{"formula": "HfWO4", "sg": "No. 123", "case": "(110) biaxial strain, ε = +3%", "xc": "PBE", "atomic volume [Å³ per atom]": 11}
{"formula": "cubic perovskite CaSnO3", "sg": "Pm-3m", "xc": "rSCAN", "remark": "without LO-TO splitting", "highest Γ-point phonon frequency [cm^-1]": 768}
{"formula": "CdPb4Se5", "sg": "I-4m2", "xc": "GFN1-xTB (tight binding)", "atomic volume [Å³ per atom]": 36}
{"formula": "EuBe2Si2O7", "sg": "No. 31", "xc": "PBE+U", "magnetic moment per atom [μB/atom]": 0.6}
{"formula": "RbCuVN2", "sg": "No. 115", "xc": "PET-OMat-S (machine-learned potential)", "remark": "without LO-TO splitting", "highest Γ-point phonon frequency [cm^-1]": 520}
{"formula": "NbW3C4", "sg": "No. 44", "case": "(100) biaxial strain, ε = -1.5%", "xc": "PBE", "atomic volume [Å³ per atom]": 11}
{"formula": "Cu2CdSnO4", "sg": "C2/m", "case": "+1% biaxial strain in the (001) plane", "xc": "PBEsol", "E(ε) − E(0) [meV/atom]": 1.767, "avg. in-plane stress (+ = tension) [GPa]": 2.170}
{"formula": "Mo2SSe3", "case": "sheet", "xc": "LDA", "remark": "doubtful", "IP [eV]": 5.9}
{"formula": "Li4Ag2ZnGe", "sg": "R3m", "case": "+1.5% uniaxial strain along [0001]", "xc": "PBEsol", "a-axis lattice constant [angstrom]": 4.361, "unit-cell edge length c [angstrom]": 21.73, "volumetric mass density [g/cm³]": 5.309, "mean nearest-neighbor separation [angstrom]": 2.664, "shortest bond length from Ge to its first coordination sphere [angstrom]": 2.666, "d_max from Ge to its first coordination shell [angstrom]": 2.715}
{"formula": "RuRh2Co2", "sg": "I4/mmm", "xc": "r2SCAN+rVV10", "remark": "doubtful: it includes the strain energy of another functional's geometry", "formation enthalpy [eV atom⁻¹]": 0.1}
{"formula": "Ir2Co5Ni", "sg": "No. 12", "xc": "PBE", "calculated band gap E_g [eV]": 0.0}
{"formula": "ordered W0.5Mo0.5Se2", "sg": "No. 59", "case": "ε_[010] = +1%, uniaxial", "xc": "GFN1-xTB (tight binding)", "atomic volume [Å³ per atom]": 20}
{"formula": "TiPtSiGe", "sg": "Pmn21", "case": "+3% uniaxial strain along [100], other dimensions held", "xc": "r2SCAN", "mean nearest-neighbor separation [angstrom]": 2.568, "shortest bond length from Ge to its first coordination sphere [angstrom]": 2.573, "d_max from Ge to its first coordination shell [angstrom]": 2.738}
{"formula": "WC-type VN", "sg": "P-6m2", "xc": "PET-MAD-S 1.6 (machine-learned potential)", "atomic volume [Å³ per atom]": 9, "experiment": "VN (Fm-3m): volume 8.77 Å³/atom (diffraction)"}
{"formula": "Ti2ZrCN2", "sg": "No. 156", "case": "ε_[1-100] = +2%, uniaxial", "xc": "WC", "density of electronic states g(E) within roughly 0.2 eV on either side of the Fermi level [states/eV per atom]": 0.384}
{"formula": "ordered AlP0.5As0.5", "sg": "No. 216", "xc": "PET-OMAD-S (machine-learned potential)", "bulk modulus K [GPa]": 76}
{"formula": "Pb4As", "sg": "No. 139", "xc": "PET-MAD-S 1.6 (machine-learned potential)", "atomic volume [Å³ per atom]": 30}
{"formula": "silica (SiO2)", "sg": "No. 139", "case": "(001) biaxial strain, ε = +0.5%", "xc": "r2SCAN", "remark": "doubtful", "orientationally averaged effective hole mass (harmonic average) [m_0]": 1.736}
{"formula": "magnesium silicon nitride (MgSiN2)", "sg": "No. 187", "xc": "PBEsol", "remark": "doubtful", "formation enthalpy [eV atom⁻¹]": -0.6}
{"formula": "MnFe2Ni9", "sg": "No. 164", "case": "ε_[11-20] = +3%, uniaxial", "xc": "PBEsol", "a-axis lattice constant [angstrom]": 4.937, "unit-cell edge length c [angstrom]": 6.025, "volumetric mass density [g/cm³]": 8.892, "mean nearest-neighbor separation [angstrom]": 2.459, "shortest bond length from Ni to its first coordination sphere [angstrom]": 2.456, "d_max from Ni to its first coordination shell [angstrom]": 2.566}
{"formula": "strontium hafnium sulfide (SrHfS3)", "sg": "No. 156", "xc": "PBEsol", "atomic volume [Å³ per atom]": 23}
{"formula": "ordered ScGa0.5Al0.5O3", "sg": "No. 187", "case": "(0001) biaxial strain, ε = -3%", "xc": "PBEsol", "orientationally averaged effective hole mass (harmonic average) [m_0]": 1.235}
{"formula": "TiTa3C4", "sg": "No. 156", "xc": "rSCAN", "remark": "doubtful: it includes the strain energy of another functional's geometry", "formation enthalpy [eV atom⁻¹]": -0.3}
{"formula": "CaZn3O4", "sg": "Amm2", "case": "-1% biaxial strain in the (010) plane", "xc": "r2SCAN", "E(ε) − E(0) [meV/atom]": 1.687, "avg. in-plane stress (+ = tension) [GPa]": -1.942}